DFT results

Crystal	Space group	System	observed	Method	Remark	Result
Mn$_{2}$Ni$_{4}$AuSi	R$\bar{3}$m, #166	-	-	MS2	-	density of states N(E) averaged over approximately E$_{F}$ ± 0.2 eV 0.682 states/eV per atom; spin polarization P close to the Fermi level -34.94 %; maximum local spin moment 3.600 Bohr magnetons
Fe$_{2}$CoNiB$_{2}$	Pma2, #28	(001) in-plane biaxial strain of +0.5%	-	DFT-PBEsol	-	magnetization M 0.73 μ_B/atom
BaS	P63/mmc	started as NiAs type	BaS (Fm-3m): formation enthalpy -460 kJ/mol (298 K, tabulated standard enthalpy)	PET-MAD-S 1.6+D3(BJ) (machine-learned potential)	-	heat of formation -2.44 eV atom⁻¹
HfCd$_{2}$	P6$_{3}$/mmc, #194	-	-	SevenNet-l3i5 (machine-learned potential)	without LO-TO splitting	highest Γ-point phonon frequency 247 cm^-1
Cu$_{3}$In$_{2}$GaSe$_{6}$	P$\bar{4}$m2, #115	(001) in-plane biaxial strain of -0.5%	-	PBE0	-	computed lowest direct bandgap 1.498 eV
Ta$_{3}$NbS$_{8}$	-	two-dimensional (2D) nanosheet, +3% in-plane biaxial strain	-	DFT-PBEsol	-	computed band gap 0.00 eV
hexagonal ZnSe	-	-	ZnSe (F-43m): static permittivity 9.1 (unclamped)	DFT-PBEsol	doubtful	static dielectric constant 10.0
VWO$_{4}$	Cmmm, #65	-	-	DFT-PBEsol	not the ground state	ρ$_{calc}$ 7.930 g/cm^3; ⟨d$_{NN}$⟩ 1.940 angstrom; lattice parameter a 6.609 angstrom; unit-cell parameter b 6.782 angstrom; lattice constant c 2.792 angstrom; avg. NN distance at the V site (6 neighbors) 1.949 angstrom
ScAuSi	P$\bar{6}$m2, #187	-	volume 17.42 Å³/atom (diffraction)	PET-OMat-S (machine-learned potential)	-	average volume per atom 17.9 Å³/atom
TaSbO5	Amm2	-	-	DFT-r2SCAN	-	conduction-band effective mass 0.47 mₑ
Co$_{2}$AlGa	Fm$\bar{3}$m, #225	-	-	PET-OMat-S (machine-learned potential)	-	bulk modulus 173 GPa
Ga$_{4}$AlSb$_{5}$	I$\bar{4}$m2, #119	-	-	DFT-PBE	without LO-TO splitting	highest Γ-point phonon frequency 317 cm^-1
YLuO$_{3}$	R32, #155	(11$\bar{2}$0) in-plane biaxial strain of -2%	-	DFT-PBE	-	out-of-plane strain normal to (11$\bar{2}$0) 1.632 %
ScInN$_{2}$	Cmmm, #65	-	-	DFT-PBEsol	-	ΔE vs. Amm2 order 7.680 meV per atom
CoPtCu$_{6}$	P$\bar{6}$m2, #187	(0001) in-plane biaxial strain of +1.5%	-	DFT-PBE	-	out-of-plane strain normal to (0001) -1.121 %
Pb$_{5}$Ge$_{3}$O$_{8}$	Cm, #8	at p = 1 GPa	-	rev-vdW-DF2	-	conduction-band effective mass 0.44 mₑ
AlN	Fm-3m	+1.6% biaxial strain in the (111) plane, other dimensions held	-	DFT-r2SCAN	-	⟨d$_{NN}$⟩ 2.038 angstrom; shortest center-to-vertex distance in the Al coordination polyhedron 2.038 angstrom; longest Al bond length in the first coordination shell 2.038 angstrom
rocksalt PbTe	-	-	shear modulus 22 GPa (cubic, polycrystal, 293 K, isotropic average from single-crystal data), Young's modulus 58 GPa, C11 107.95 GPa (single crystal, 303.2 K), C12 7 GPa (single crystal, 300 K), C44 13 GPa (rock salt, 300 K)	vdW-DF-cx	-	modulus of rigidity (Hill average) 27.63 GPa; Young's modulus (Voigt–Reuss–Hill average) 68.79 GPa; single-crystal elastic constant C11 125.5 GPa; single-crystal elastic constant C12 4.64 GPa; single-crystal elastic constant C44 15.34 GPa
Sn$_{9}$Pb$_{3}$O$_{16}$	C222, #21	-	-	MACE-MPA-0 (machine-learned potential)	-	average volume per atom 18.4 Å³/atom
PdNi$_{3}$Si$_{2}$	P$\bar{3}$m1, #164	at p = 4.5 GPa	-	DFT-PBE	-	change in cell volume -2.301 %
LaB6	Pm-3m	-	Young's modulus 400 GPa, C11 474 GPa (single crystal, 200 K, ultrasonic), C12 18 GPa (single crystal, 200 K, ultrasonic), C44 84 GPa (single crystal, 200 K, ultrasonic)	r2SCAN+rVV10	-	density of states N(E) averaged over approximately E$_{F}$ ± 0.2 eV 0.122 states/eV per atom; modulus of rigidity (Hill average) 139.3 GPa; Young's modulus (Voigt–Reuss–Hill average) 332.9 GPa; single-crystal elastic constant C11 497.3 GPa; single-crystal elastic constant C12 24.43 GPa; single-crystal elastic constant C44 96.28 GPa
tetragonal Mo$_{2}$N	-	(001) in-plane biaxial strain of -3%	-	DFT-PBEsol	-	out-of-plane strain normal to (001) 3.029 %
ScSi3	Pm-3m	-	-	optB86b-vdW	-	bulk modulus 95 GPa
Ba$_{3}$Ti$_{2}$ZrO$_{9}$	Cmmm, #65	-	-	WC	-	heat of formation -3.50 eV atom⁻¹